Calculated properties

- orthorhombic chromium(III) oxychloride (CrOCl) (Pmmn, No. 59): PBE+U (remark: the magnetic order is undecided) largest local moment 2.51 μB, saturation magnetization 0.63 T, energy by which FM order is favored over the best competing order 0.0 meV per magnetic atom
- tetragonal ThMnSbN (P4/nmm, No. 129): r2SCAN formation energy per atom -1.26 eV atom⁻¹
- AgCuSe (Pnma): r²SCAN+rVV10 bulk modulus K 55 GPa
- hexagonal KIrSe2 (P6_3/mmc, No. 194): PBE magnetic moment per atom 0.00 μ_B/atom
- trigonal sodium yttrium fluoride (NaYF4) (P3, No. 143): r2SCAN mass per unit volume 4.33 g/cm3, E_hull (compound itself excluded from the hull) -36 meV/atom, cohesion energy 5.46 eV atom⁻¹; vs lab value: NaYF4 (β, fluorite structure, Fm-3m): density = 3.87 g/cm³ (298 K)
- tetragonal Ba3Ga2O5Cl2 (I4/mmm, No. 139): r²SCAN+rVV10 valence-band-edge weight projected onto oxygen p orbitals 95 %
- tetragonal ScAg2Si2 (I4/mmm, No. 139), ISPIN = 1: r2SCAN formation energy per atom -0.25 eV atom⁻¹
- ThGe2 (I41/amd): r2SCAN magnetic moment per atom 0.00 μ_B/atom
- cubic ZrNi4Sn (F-43m, No. 216): r2SCAN (remark: the magnetic order is undecided) largest local moment 0.21 μB, saturation magnetization 0.09 T, absolute value of the spin polarization at EF 24 %, energy by which FM order is favored over the best competing order 3 meV per magnetic atom
- monoclinic Rb2CrF4 (P2_1/c, No. 14): r²SCAN+U mass per unit volume 3.76 g/cm3, E_hull (compound itself excluded from the hull) 85 meV/atom
- ScFe2 (Imma): r2SCAN V/N 15.6 A^3/atom; vs lab value: ScFe2 (Fd-3m): volume = 14.53 Å³/atom (diffraction)
- tetragonal CrCoB2 (I-4m2, No. 119): PBE bulk modulus K 302 GPa